{"compound": "triclinic Al4ZnMnTe8", "space_group": "#1", "system": "neutral Li in an interstitial position, 28-atom cell, from the pure elements", "method": "DFT (PBEsol)", "formation energy E_f [eV]": -0.70}
{"compound": "trigonal AlIn2Sb3 (11-20) surface", "space_group": "#156", "system": "9.1 Å film", "method": "DFT (PBEsol)", "calculated band gap [eV]": 0.73}
{"compound": "orthorhombic NbPb2ScO6", "space_group": "#25", "experiment": "NbPb2ScO6 (alloy, Pm-3m): band gap 3.2 eV (optical absorption edge)", "method": "HSEsol", "calculated band gap [eV]": 3.40}
{"compound": "orthorhombic As2S3", "space_group": "#62", "method": "PBE+D3(BJ)", "remark": "doubtful", "directionally averaged hole effective mass (harmonic mean) [m_0]": 0.837}
{"compound": "monoclinic VTiGeSi3 (100) surface", "space_group": "#5", "system": "4.1 Å film", "method": "DFT (PBEsol)", "specific surface energy [J/m^2]": 1.79}
{"compound": "Ta5NbFe7", "space_group": "R3m", "method": "DFT (PBE)", "remark": "doubtful: it includes the strain energy of another functional's geometry", "excess enthalpy over a mechanical mixture of R-3m Ta6Fe7 and R-3m Nb6Fe7 [meV atom⁻¹]": 0.086}
{"compound": "InSbSeTe2", "space_group": "R3m", "system": "sheet, 2 layers", "method": "PBE+D3(BJ)", "average nearest-neighbor distance [Å]": 2.895, "out-of-plane distance between the outermost atoms [Å]": 16.68, "mean interlayer distance [Å]": 9.671}
{"compound": "monoclinic AlNbO4", "space_group": "C2/m", "system": "(100) surface, 11.6 Å film", "method": "HSE06@PBE", "calculated band gap [eV]": 5.40}
{"compound": "V2F3Br3", "system": "isolated sheet", "method": "r2SCAN meta-GGA", "total magnetic moment per atom [Bohr magnetons per atom]": 0.50}
{"compound": "monoclinic Mo2S3Se", "space_group": "#8", "system": "isolated sheet, 2 layers", "method": "r2SCAN+D3(BJ)", "average nearest-neighbor distance [Å]": 2.419, "out-of-plane distance between the outermost atoms [Å]": 9.530, "mean interlayer distance [Å]": 6.267}
{"compound": "rhombohedral AgLi (10-10) surface", "space_group": "#166", "system": "5.1 Å film", "method": "DFT (PBE)", "specific surface energy [J/m^2]": 0.68}
{"compound": "InAlPAs", "space_group": "Pm", "system": "neutral Al interstitial, 24-atom cell, from the pure elements", "method": "optB88-vdW", "remark": "doubtful: it includes the strain energy of another functional's geometry", "formation energy E_f [eV]": 3.24}
{"compound": "orthorhombic Sr5BaKRb", "space_group": "#38", "method": "PET-OMat-S (machine-learned potential)", "enthalpy of formation [eV/atom]": 0.11}
{"compound": "cubic Ga3BaNaP4", "space_group": "#215", "method": "LDA (VWN)", "remark": "doubtful", "DOS within ~0.4 eV of EF [states/eV per atom]": 0.200}
{"compound": "CaMg2Sb2", "space_group": "P-3m1", "system": "(10-11) surface, 17.7 Å film", "method": "HSE06 hybrid DFT", "calculated minimum direct band gap [eV]": 1.643}
{"compound": "Fe5Co", "space_group": "Cmmm", "method": "BLYP", "total magnetic moment per atom [Bohr magnetons per atom]": 2.28}
{"compound": "3R-NbS2", "system": "isolated sheet, 5 layers", "method": "rev-vdW-DF2", "electron work function [eV]": 6.34}
{"compound": "hexagonal Ga2Y (11-20) surface", "space_group": "#191", "system": "8.5 Å film", "method": "r2SCAN meta-GGA", "electron work function [eV]": 4.41}
{"compound": "trigonal TiSSe", "space_group": "#164", "system": "neutral Se vacancy defect, 24-atom cell", "method": "PBE+D3(BJ)", "mean outward relaxation of the nearest neighbours around the defect [Å]": 0.091, "maximum atomic displacement in the host lattice [Å]": 0.092}
{"compound": "hexagonal VZnLi2O4", "space_group": "#187", "system": "neutral Li vacancy defect, 32-atom cell", "method": "DFT (PBE)", "DOS within ~0.4 eV of EF [states/eV per atom]": 0.117}
{"compound": "cubic BSb", "space_group": "#216", "method": "DFT (PBEsol)", "volume [A^3/atom]": 17.9}
{"compound": "Cd2HfTiO6", "space_group": "R3", "method": "DFT (PBEsol)", "average ε∞": 5.869, "static refractive index n(0) averaged over directions": 2.423, "linear birefringence (e-ray index minus o-ray index)": -0.081}
{"compound": "Hf4S3Te4Se", "system": "isolated sheet", "method": "DFT-LDA", "remark": "doubtful: it includes the strain energy of another functional's geometry", "mixing energy relative to isostructural Hf4S3Se5 and Hf4S3Te5 sheets [meV atom⁻¹]": -1.259}
{"compound": "BaYCu2O5", "space_group": "P4/mmm", "system": "Li substituting for Cu, 1 in 8", "method": "DFT (PBE)", "a-axis length [Å]": 3.886, "lattice parameter c [Å]": 7.565, "mean distance between the dopant and its 5 nearest neighbours [Å]": 2.047, "volumetric strain based on volume per atom [%]": -0.276}